{"formula": "LaScI2Br2", "sg": "Pm, monoclinic", "xc": "r2SCAN+D3(BJ)", "electronic density of states near the Fermi level (within about 0.4 eV) [states/eV per atom]": 0.652, "VRH shear modulus G [GPa]": 9.90, "Young's modulus (Voigt–Reuss–Hill average) [GPa]": 25.22, "energy relative to the composition-weighted average of ScIBr and LaIBr in their P21/m forms [meV atom⁻¹]": 18.04, "ν (Hill average)": 0.274}
{"formula": "Pd3C", "sg": "P6322", "xc": "DFT (LDA)", "remark": "doubtful: it includes the strain energy of another functional's geometry", "ΔHf [eV per atom]": 0.2}
{"formula": "K2MnGeF6", "sg": "R-3", "case": "Al substituting for Ge, 1 in 4", "xc": "DFT (r2SCAN)", "remark": "doubtful", "theoretical widest band gap in the vicinity of the Fermi level [eV]": 2.068, "theoretical energy separation between the highest filled and lowest empty states [eV]": 0.100}
{"formula": "Au2CuSn4 (001)", "sg": "C2/m, monoclinic", "case": "17.6 Å thick film", "xc": "HSE12", "theoretical band gap [eV]": 0.0}
{"formula": "Sr3FeCu2O9", "sg": "P-3, trigonal", "case": "neutral strontium vacancy (site 2 of 2), 45-atom supercell", "xc": "r2SCAN+rVV10", "electronic density of states near the Fermi level (within about 0.4 eV) [states/eV per atom]": 0.488, "spin polarization near the Fermi level [%]": -53.10, "cell spin magnetic moment [μB]": 14.28, "max. atomic spin moment ms [μB]": 2.397}
{"formula": "BiSe2", "sg": "C2/m, monoclinic", "case": "nanosheet, 1 layer thick", "xc": "HSEsol+SOC", "IP [eV]": 5.8}
{"formula": "MgNiP", "sg": "P63/mmc", "case": "B substituting for P, 1 in 8", "xc": "PET-OMat-S (machine-learned potential)", "substitution energy [eV]": 2.0}
{"formula": "Li2RuSnO6", "sg": "Pnn2", "case": "(100) surface, 7.4 Å film", "xc": "DFT (r2SCAN)", "surface energy σ [J m⁻²]": 0.7}
{"formula": "Cs2PbCl6 (10-10)", "sg": "P-3m1, trigonal", "case": "18.9 Å thick film", "xc": "DFT (r2SCAN)", "EA [eV]": 4.9}
{"formula": "Pt3Al", "sg": "P4/mbm, tetragonal", "case": "substitutional scandium impurity at the platinum site (site 3 of 3), 1/24 substitution", "xc": "DFT (r2SCAN)", "cell parameter a [Å]": 5.468, "length of lattice vector c [Å]": 7.975, "lattice volume change on a per-atom basis [%]": 1.048}
{"formula": "TiRuIrSn", "sg": "I-4m2", "case": "neutral Ru-on-Ti antisite, 32-atom cell, from the pure elements", "xc": "AM05", "remark": "doubtful: it includes the strain energy of another functional's geometry", "E_form [eV]": 2.7}
{"formula": "Y2Pd3RhGe4", "sg": "C222, orthorhombic", "case": "substitutional nickel impurity at the palladium site (4-fold site), 1/9 substitution", "xc": "hybrid DFT (HSE06)", "electronic density of states near the Fermi level (within about 0.4 eV) [states/eV per atom]": 0.385}
{"formula": "HfPtGe", "sg": "Pnma, orthorhombic", "case": "substitutional arsenic impurity at the germanium site, 1/8 substitution", "xc": "N12", "theoretical energy separation between the highest filled and lowest empty states [eV]": 0.000}
{"formula": "ordered Hf0.5Zr0.5As0.5P0.5", "sg": "P-6m2, hexagonal", "xc": "DFT (r2SCAN)", "cell parameter a [Å]": 3.737, "length of lattice vector c [Å]": 12.63}
{"formula": "BeTe", "sg": "F-43m, cubic", "experiment": "band gap = 2.7 eV (zincblende)", "xc": "DSH", "theoretical widest band gap in the vicinity of the Fermi level [eV]": 2.972, "theoretical energy separation between the highest filled and lowest empty states [eV]": 2.972}
{"formula": "RhNiCu2 (010)", "sg": "C2/m, monoclinic", "case": "7.7 Å thick film", "xc": "hybrid DFT (HSE06)", "theoretical band gap [eV]": 0.0}